Computed values

Al2B2P3Sb (space group R3m) by HISS -> calculated E_g^dir 1.788 eV
LuCuO2 (space group P63/mmc), -1% biaxial strain in the (10-10) plane by HSE06 hybrid DFT -> calculated E_g^dir 4.088 eV
ClOP (space group P4/nmm) by HSE06+D3 -> calculated E_g^dir 2.839 eV
Cd4S3Te (space group P-4m2) by DFT (PBEsol) -> calculated E_g^dir 0.483 eV
Ba3OSe2 (space group P-3m1) by r2SCAN0 -> calculated E_g^dir 3.865 eV
CsF6KZr (space group P312), -4.5% biaxial strain in the (10-10) plane by HSEsol -> calculated E_g^dir 8.912 eV
PbBr2 (space group P42/mnm) by DFT-LDA -> calculated E_g^dir 2.578 eV [experiment: PbBr2 (Pnma): band gap 4.23 eV (from exciton spectrum)]
SrIn2O4 (strontium indium oxide) (space group P2_1/m) by WC -> calculated E_g^dir 2.204 eV [experiment: SrIn2O4 (tunnel structure, Pnma): band gap 3.6 eV]
ordered Sr0.5Ca0.5ZrO3 (space group Imm2), on the lattice of SrCaTi2O6 by HSE03+SOC -> calculated E_g^dir 5.383 eV
MgHg2S3 (space group Cmc21) by evGW@r2SCAN -> calculated E_g^dir 1.951 eV
SnTe (tin monotelluride) (space group Pnma), -1% biaxial strain in the (100) plane by HISS+SOC -> calculated E_g^dir 0.790 eV [experiment: unstrained SnTe (Fm-3m): band gap 0.18 eV]
SrZn2TeO6 (space group R-3) by DD-r2SCANH -> calculated E_g^dir 5.926 eV
wurtzite GaN (space group P63mc), +4.5% shear strain between [0001] and [1-100] by HSE06 hybrid DFT -> calculated E_g^dir 3.067 eV [experiment: unstrained GaN (hexagonal, P63mc): band gap 3.5 eV (0 K)]
Mg6S5Se (space group P-3m1) by HSE06 hybrid DFT -> calculated E_g^dir 3.907 eV, hole effective mass (harmonic mean over directions) 0.503 m_0
ordered GaP0.6As0.4 (space group Imm2), on the lattice of In5P3As2 by HSE06 hybrid DFT -> calculated E_g^dir 0.214 eV [experiment: GaP0.6As0.4 (alloy, F-43m): smallest direct gap 2.16 eV (polycrystal, 1e+17 carriers per cm³, 300 K, electroreflectance)]
BeAg2TiSe4 (space group I-4), at 2 GPa by HSE06 hybrid DFT -> calculated E_g^dir 2.338 eV
AlB2N3 (space group Cm), at 4 GPa by DD-r2SCANH -> calculated E_g^dir 5.391 eV
Mo2S8SnW (space group P-6m2) by HSE06+D3(BJ) -> calculated E_g^dir 1.656 eV
Li2CO3 (space group P63/mcm) by HSE06 hybrid DFT -> calculated E_g^dir 6.345 eV [experiment: Li2CO3 (C2/c): optical gap 7.5 eV (roughly, between 7.1 and 7.6 eV by the onset's assumed shape, at 295 K, by reflection electron energy loss spectroscopy)]
AlCOY (space group P6_3mc) by DFT-LDA -> calculated E_g^dir 2.066 eV
B2CaO7Sc2 (space group R32), at 2 GPa by HISS -> calculated E_g^dir 7.139 eV
GeO4Ti (space group I-4m2) by DD-r2SCANH -> calculated E_g^dir 4.780 eV
Ba2O3Sr (space group Immm) by WC -> calculated E_g^dir 2.108 eV
zinc blende cadmium(II) selenide (space group F-43m), -1.5% uniaxial strain along [111] by GLLB-SC -> calculated E_g^dir 1.322 eV [experiment: unstrained CdSe (sphalerite, F-43m): band gap 1.7 eV (300 K, direct)]
ordered In0.4Al0.6As0.6Sb0.4 (space group Imm2) by HSE06 hybrid DFT -> calculated E_g^dir 1.032 eV
MgSeTe2Zn2 (space group P3m1), on the lattice of CdZn2SeTe2 by r2SCAN meta-GGA -> calculated E_g^dir 1.219 eV
La2MgO6Ti (space group C2/m), -1.2% uniaxial strain along [001] by HSE06 hybrid DFT -> calculated E_g^dir 5.037 eV
ordered Ba0.5Sr0.5O2 (space group Cmmm), +1% biaxial strain in the (100) plane, other dimensions held by r2SCAN meta-GGA -> calculated E_g^dir 3.077 eV
PbF3 (space group Fm-3m) by HSE06 hybrid DFT -> calculated E_g^dir 3.838 eV
BeCd3S2Se2 (space group R3m), +0.5% biaxial strain in the (10-10) plane by GW (G0W0 from r2SCAN) -> calculated E_g^dir 1.883 eV
Ag2CuGaF6 (space group C2/m) by r2SCAN meta-GGA (remark: doubtful: two programs disagree under PBEsol) -> calculated E_g^dir 1.639 eV
Ga3O14Si2TaZn3 (space group P321) by DSH+SOC -> calculated E_g^dir 6.124 eV